Computed values

demicheleite-(I) (BiSI) in Pnma
functional: PBEsol+D3
cell volume per atom: 28.3 Å^3/atom
measured: volume = 29.62 Å³/atom (diffraction)

FeMoTi2 in P2/m, ε_[001] = -1%, uniaxial
functional: PBE
cell volume per atom: 14.5 Å^3/atom

GeIn2S2Te2 in I-4m2
functional: MACE-MPA-0 (machine-learned potential)
cell volume per atom: 26.6 Å^3/atom

Sn2Cu3Ni3 in Pmm2, (100) in-plane biaxial strain of +1%
functional: r2SCAN
cell volume per atom: 13.4 Å^3/atom

InScN2 in P3m1, (0001) in-plane biaxial strain of +2.4%
functional: MACE-MPA-0 (machine-learned potential)
cell volume per atom: 15.5 Å^3/atom

Mo2S3Se in P3m1
functional: optB88-vdW
cell volume per atom: 19.0 Å^3/atom

BiHfSrKO6 in F-43m, (111) in-plane biaxial strain of +0.75%
functional: PBE
cell volume per atom: 14.7 Å^3/atom

BaB6 in Pm-3m, (111) in-plane biaxial strain of +3%
functional: PBEsol
cell volume per atom: 11.4 Å^3/atom
measured: unstrained BaB6 (Pm-3m): volume = 11.11 Å³/atom (diffraction)

β-BiAgSe2, (11-20) in-plane biaxial strain of +1.2%
functional: SevenNet-0 (machine-learned potential)
cell volume per atom: 25.6 Å^3/atom
measured: unstrained BiAgSe2 (R-3m): volume = 24.77 Å³/atom (diffraction)

Ni3AuInBi in P3m1
functional: PET-OMat-S (machine-learned potential)
cell volume per atom: 16.0 Å^3/atom

In2SbP in P-4m2
functional: PBE
cell volume per atom: 31.2 Å^3/atom

Ga3InY2N6 in P31m
functional: PET-MAD-S 1.6 (machine-learned potential)
cell volume per atom: 14.3 Å^3/atom

Cs3Cl2Br in Immm
functional: PBE
cell volume per atom: 46.2 Å^3/atom

Cd4Te3Se in Pm-3m
functional: SevenNet-0 (machine-learned potential)
cell volume per atom: 27.7 Å^3/atom

delafossite InCuO2 in R-3m
functional: PBE
cell volume per atom: 14.3 Å^3/atom
measured: volume = 13.60 Å³/atom (diffraction)

BiSb3Se2Te4 in Cm, +0.8% biaxial strain in the (001) plane
functional: MACE-MPA-0 (machine-learned potential)
cell volume per atom: 34.0 Å^3/atom

Sn4SSe2Te in Pm
functional: rev-vdW-DF2
cell volume per atom: 28.1 Å^3/atom

CuPt-ordered GaAlAs2 in R3m, -3% uniaxial strain along [0001]
functional: GFN1-xTB (tight binding)
cell volume per atom: 22.5 Å^3/atom

TiO2 in Fd-3m
functional: r2SCAN
cell volume per atom: 24.3 Å^3/atom
measured: TiO2 (P42/mnm): volume = 10.41 Å³/atom (diffraction)

Heusler InNi2Ti, (001) in-plane biaxial strain of +1.5%
functional: LDA
cell volume per atom: 13.5 Å^3/atom

MoWS3Se in Cm, (100) in-plane biaxial strain of +1.5%
functional: PET-OMat-S+D3(BJ) (machine-learned potential)
cell volume per atom: 18.5 Å^3/atom

BN in Fmm2, at 3 gigapascals
functional: LDA
cell volume per atom: 8.1 Å^3/atom
measured: BN (F-43m) at ambient pressure: volume = 5.91 Å³/atom (diffraction)

WZ GaAs
functional: LDA
cell volume per atom: 22.2 Å^3/atom
measured: GaAs (F-43m): volume = 22.59 Å³/atom (diffraction)

Zr2SrBaO6 in Pmm2, (001) in-plane biaxial strain of -1.5%
functional: rigid-ion Morse (force field)
remark: doubtful
cell volume per atom: 14.2 Å^3/atom